Calculated properties

Calculations on CsZn2Sb2 (I4/mmm) with r2SCAN yield a mean atomic volume of 31 A^3/atom.
With HSE06, we obtain for LiCu2VSe4 (P-42m) a mean atomic volume of 25 A^3/atom.
With r²SCAN+rVV10, we obtain for Mg6Nb2Cd (P4/nmm) (no spin) a mean atomic volume of 21 A^3/atom.
Calculations on double perovskite Cs2NaBiCl6 with r²SCAN+rVV10 yield a mean atomic volume of 31 A^3/atom. Measurements on it find a volume of 31.87 Å³/atom (298 K, diffraction).
Calculations on K2BaBi2 (R-3m) with r²SCAN+rVV10 yield a mean atomic volume of 39 A^3/atom.
With r2SCAN, we obtain for TbPoF (P213) a mean atomic volume of 23 A^3/atom.
Calculations on YScO3 (Pnma) with r2SCAN yield a mean atomic volume of 12 A^3/atom.
With revTPSS, we obtain for MoAlGe (Fdd2) a mean atomic volume of 15 A^3/atom.
With r2SCAN, we obtain for Li2HfV6N9 (P63/mcm) a mean atomic volume of 9 A^3/atom.
Calculations on YBiO2Se (Cmcm) with r2SCAN yield a mean atomic volume of 18 A^3/atom.
With r²SCAN+D4, we obtain for Ge6S7 (Cmcm) a mean atomic volume of 25 A^3/atom.
With r²SCANh, we obtain for La3N2F3 (C2/m) a mean atomic volume of 19 A^3/atom.
With r²SCAN+rVV10, we obtain for LiW2O4IBr4 (P-1) a mean atomic volume of 23 A^3/atom.
With r²SCAN+rVV10, we obtain for YZr3S6 (C2/m) a mean atomic volume of 22 A^3/atom.
Calculations on Sc15W8Ru24N12 (P-3) with r2SCAN yield a mean atomic volume of 13 A^3/atom.
With r2SCAN, we obtain for skutterudite NiP3 a mean atomic volume of 15 A^3/atom. When it is measured, the volume is 14.92 Å³/atom (diffraction).
With HSE06, we obtain for LiGaO2 (Cm) a mean atomic volume of 11 A^3/atom. Experimentally, LiGaO2 (Pna21) has a volume of 10.75 Å³/atom (diffraction).
With r2SCAN, we obtain for CaZr4P5 (R-3m) a mean atomic volume of 20 A^3/atom.
With r2SCAN, we obtain for CuZn3Ga2 (P4/mmm) a mean atomic volume of 15 A^3/atom.
With r2SCAN, we obtain for Fe2Ga3N5 (Imm2) a mean atomic volume of 11 A^3/atom.
With r²SCAN+U, we obtain for NiSi(BO3)2 (R-3) a mean atomic volume of 8 A^3/atom.
With r²SCAN+U, we obtain for Ac2CuO4 (I4/mmm) a mean atomic volume of 16 A^3/atom.
With r2SCAN, we obtain for Ba3Ir2O9 (P63/mmc) a mean atomic volume of 15 A^3/atom.
With r²SCAN+U, we obtain for CaMnO3 (Cmcm) a mean atomic volume of 10 A^3/atom.